ZrWO$_{5}$ (Pm, monoclinic) (-4.5% (100) biaxial strain, out-of-plane dimension fixed) was studied in PET-MAD-S 1.6 (machine-learned potential), where its energy relative to the unstrained structure equals 53.34 meV per atom and its average in-plane stress (σ$_{xx}$ + σ$_{yy}$)/2 (tensile > 0) equals -14.36 GPa. A sheet of Sb2Se2Te (+0.8% biaxial strain in its plane) was studied in PBE+D3(BJ) (remark: doubtful), where its electron affinity equals 4.69 eV. Within r²SCAN+D3(BJ), LiBe$_{2}$BO$_{3}$F$_{2}$ (R32, rhombohedral) (remark: doubtful) is found to have a directional harmonic mean hole mass ⟨1/m$_{h}$*⟩⁻¹ of 2.051 m_e. NiCuAl (Pmmm, orthorhombic) was studied in MACE-MPA-0 (machine-learned potential), where its formation energy from the elements equals 0.08 eV atom⁻¹. Within HSE06@PBE, Ba$_{2}$LaTaO$_{6}$ (C2/m, monoclinic) (biaxially strained by -2% in the (001) plane) is found to have a calculated direct band gap of 5.543 eV. Na$_{2}$PtH$_{4}$ (I4/mmm, tetragonal) was studied in MACE-MPA-0 (machine-learned potential), where its elastic stiffness constant C$_{44}$ equals 14.43 GPa, its Poisson's ratio (Hill) equals 0.256, its longitudinal wave speed c$_{L}$ in a polycrystal equals 3.592 km s⁻¹, its polycrystalline shear wave velocity equals 2.058 km s⁻¹ and its Debye temperature from elastic constants equals 286.1 K. Within PBE+D3(BJ), Sb$_{2}$Se$_{3}$ (Pnma, orthorhombic) (+2.25% (100) biaxial strain, out-of-plane dimension fixed) is found to have an average nearest-neighbor distance of 2.684 Å, a shortest Sb–neighbor distance in the first coordination shell of 2.630 Å and a distance from Sb to its farthest first-shell neighbor of 3.199 Å. Within GGA-PBE, Ti$_{3}$Pt$_{3}$Ge$_{2}$Si (I$\bar{4}$m2, tetragonal) (+4.5% (001) biaxial strain, out-of-plane dimension fixed) is found to have an average nearest-neighbor distance of 2.648 Å, a shortest Ti–neighbor distance in the first coordination shell of 2.625 Å and a distance from Ti to its farthest first-shell neighbor of 2.674 Å. In$_{2}$NiAg$_{2}$Cu$_{7}$ (Pmm2, orthorhombic) (lattice parameters set to Pt$_{2}$NiAg$_{2}$Cu$_{7}$ values) was studied in GGA-PBE, where its density of states N(E) averaged over approximately E$_{F}$ ± 0.4 eV equals 0.347 states/eV per atom. Within DFT-LDA, zinc-blende GaN (F$\bar{4}$3m, cubic) is found to have a Poisson's ratio (Hill) of 0.266, a Vickers hardness (empirical model) of 16.61 GPa, a longitudinal wave speed c$_{L}$ in a polycrystal of 7.465 km s⁻¹, a polycrystalline shear wave velocity of 4.214 km s⁻¹ and a Debye temperature from elastic constants of 623.2 K. In the lab, it shows a Knoop hardness of 1830 kgf/mm² (zincblende). In the lab, GaN (P63mc) shows a Poisson's ratio of 0.23 (biaxial strain, survey of literature data, x-ray lattice strain), a longitudinal speed of sound of 7.8 km/s (from the single-crystal elastic constants), a transverse speed of sound of 4.444 km/s (single crystal, average of measured single-crystal elastic constants) and a Debye temperature of 600 K (298 K). Within PET-OMAD-S (machine-learned potential), AuAgGa$_{2}$ (Fm$\bar{3}$m, cubic) is found to have a volume per atom of 16.9 Å3/atom. Pt2GeSi (P21/m) was studied in MACE-MPA-0 (machine-learned potential), where its bulk modulus equals 171 GPa.